Computed values

K2NaP (F-43m) / DFT (PBEsol) / volume: 26.5 Å³ per atom
HfZr₂Rh₆Ga₃ (Immm) / r2SCAN+D3(BJ)+SOC / volume: 15.2 Å³ per atom
K₂AsBr₅ (C2) / rMS-RPBEl / volume: 48.3 Å³ per atom
Ag₂Al (Fm3̄m) / EAM (force field) / volume: 19.5 Å³ per atom
Ir (iridium) (I4/mmm) / PET-OMat-S (machine-learned potential) / volume: 15.0 Å³ per atom [measured: Ir (Fm-3m): volume = 14.15 Å³/atom (diffraction)]
δ′-niobium(III) nitride (P6₃/mmc), at 2.5 GPa / DFT-LDA / volume: 10.2 Å³ per atom [measured: NbN (P63/mmc) at ambient pressure: volume = 10.55 Å³/atom (diffraction)]
ScInSb2S6 (R3m), +1.5% biaxial strain in the (0001) plane / r2SCAN+rVV10 / volume: 23.6 Å³ per atom
WRu₂Ni (P4/mmm) / r2SCAN+rVV10 / volume: 13.2 Å³ per atom